r²SCAN run on BaSi2 in P4332 finished: volume per atom = 25.5 Å3/atom; vs experimental value: BaSi2 (P-3m1): volume = 25.20 Å³/atom (diffraction)
optPBE-vdW run on PdNiP in P-62m finished: volume per atom = 13.0 Å3/atom